DFT results

When Ba6CdSn3Nb2O18 (I4mm) is calculated with r2SCAN, the minimum eigenvalue of the hole effective-mass tensor is 0.49 m_0, the m*_DOS,h is 2.23 m_0, the splitting between the top two valence bands at the VBM is 0.64 eV, the minimum splitting between the top two valence bands near the VBM is 0.52 eV and the splitting between the spin-up and spin-down valence band maxima is 0.00 eV. We ran r2SCAN+rVV10 on Na2LiI5 (P-3m1) and found that its magnetic moment is 0.00 μB/atom. We ran r2SCAN on Li5Pb2 (R-3m) and found that its calculated bandgap is 0.00 eV. When Cu2Ga2Se3S (C2) is calculated with r2SCAN+rVV10, the magnetic moment is 0.00 μB/atom. We ran r2SCAN+rVV10 on Rh3PbB2 (P6/mmm) and found that its maximum plasma energy ħω_p is 5.44 eV and its maximum-to-median ratio of the three principal plasma frequencies is 2.0. We ran rev-vdW-DF2 on SnSb2As2 (R-3m) and found that its mass density is 6.68 g/cm^3 and its electronic density of states at the Fermi level N(EF) is 0.58 per eV per atom. When BaAuTl2Bi (I4mm) is calculated with r2SCAN, the formation energy from the elements is -0.49 eV per atom. As measured, Ca2ZnSi2O7 (P-421m) has a volume of 12.80 Å³/atom (diffraction). When Ca2ZnSi2O7 (P-42_1m) is calculated with r2SCAN, the volume is 12.7 A^3/atom.